Within r2SCAN, rock-salt TiN [Fm-3m] is found to have an energy of formation of -1.98 eV/atom. In the lab, TiN (Fm-3m) shows a formation enthalpy of -336 kJ/mol (NaCl type, 298 K). MnCo2Ge [Fm-3m] was studied in PBE (remark: doubtful: it includes the strain energy of another functional's geometry), where its energy of formation equals -0.21 eV/atom. As measured, it has a formation enthalpy of -126.4 kJ/mol (powder, 298 K, high-temperature direct synthesis calorimetry). Within MACE-MPA-0 (machine-learned potential), PbSnGe2 [No. 115] is found to have an energy of formation of 0.14 eV/atom. Within WC, TiSi3O8 [No. 160] (remark: doubtful: it includes the strain energy of another functional's geometry) is found to have an energy of formation of -2.80 eV/atom. Within PBE, ZnMgO2 [No. 166] is found to have an energy of formation of -1.98 eV/atom. Hg4SrS5 [No. 166] was studied in PBEsol, where its energy of formation equals -0.43 eV/atom. Within PBEsol, ScLuCsCAs [No. 99] is found to have an energy of formation of -0.39 eV/atom. Within MACE-MPA-0+D3(BJ) (machine-learned potential), InSc3YN5 [No. 160] is found to have an energy of formation of -1.58 eV/atom.